Q: What does SCAN give for rock-salt scandium mononitride (Fm-3m) (+3% [111] uniaxial strain)?
A: The volume per atom is 12 Å³/atom.
When unstrained ScN (Fm-3m) is measured, the volume is 11.39 Å³/atom (diffraction).

Q: What does DFT (LDA) give for ordered AlP0.5As0.5 (P-4m2) (-2.4% [001] uniaxial strain)?
A: The volume per atom is 21 Å³/atom.

Q: What does MACE-MPA-0+D3(BJ) (machine-learned potential) give for monoclinic germanium arsenide?
A: The volume per atom is 23 Å³/atom.

Q: What does DFT-HSE06 give for Na2CuPS4 (I-4)?
A: The volume per atom is 21 Å³/atom.

Q: What does DFT-HSE06 give for BaZnGe (P6_3/mmc)?
A: The volume per atom is 28 Å³/atom.
Measurements on it find a volume of 27.68 Å³/atom (diffraction).

Q: What does SevenNet-l3i5+D3(BJ) (machine-learned potential) give for LaYO2F2 (P4mm)?
A: The volume per atom is 15 Å³/atom.

Q: What does r2SCAN+D3(BJ)-ATM give for Rh2O3(II)-type indium sesquioxide ((001) biaxial strain, ε = +4.5%)?
A: The volume per atom is 13 Å³/atom.
As measured, unstrained In2O3 (R-3c) has a volume of 12.61 Å³/atom (diffraction).

Task: estimate the r2SCAN0 result for ordered Sn0.25Ge0.75O2 (Immm).
Answer: volume per atom 10 Å³/atom

Q: What does r2SCAN+D3(BJ)+SOC give for AgHg2GaS4 (I-42m)?
A: The volume per atom is 23 Å³/atom.

Q: What does DFT-PBEsol give for Rh3Sn (P63/mmc)?
A: The volume per atom is 15 Å³/atom.

Task: estimate the DFT-r2SCAN result for NaLuO2 (P6_3/mmc) (+2% [1-100] uniaxial strain).
Answer: volume per atom 13 Å³/atom

Q: What does HSE12 give for Pt2Pd2Cd (Immm)?
A: The volume per atom is 16 Å³/atom.